* FrAgSnCl₂F₄ (C2): HSE06 cell volume per atom 27 Å³/atom
* PbCdSe₂ (C2/m): PET-MAD-S 1.6 (machine-learned potential) (remark: without LO-TO splitting) highest optical phonon frequency at Γ 156 1/cm
* Sr₂MnWO₆ (P2₁/c), +1.6% biaxial strain in the (100) plane: r²SCAN+rVV10 (remark: not the ground state) maximum site-projected spin moment 4.322 Bohr magnetons, strain energy 4.942 meV per atom, mean in-plane stress (negative in compression) 3.846 GPa; vs experiment: unstrained Sr2MnWO6 (P21/c): ordered moment = 4.54 μB (for Mn, 2.4 K, neutron powder diffraction)
* Co₃Ni₃Ge₂Si₄ (Pm): BEEF-vdW electronic density of states near the Fermi level (within about 0.4 eV) 0.525 states/eV per atom
* Mo₂ReSSe₅ (Cm), at 4 GPa: rev-vdW-DF2 cell volume per atom 18 Å³/atom
* C₄H₁₂Si (Pnma): r²SCAN+rVV10 mh* (harmonic average over directions) 2.098 m₀
* PdCuGa2 (P4/mmm): PBEsol (remark: without LO-TO splitting) highest optical phonon frequency at Γ 211 1/cm
* SrLuFe₂O₅ (P4/mmm): PBEsol isotropic aggregate VS 3.208 km s⁻¹, elastic Debye temperature θD 474.1 K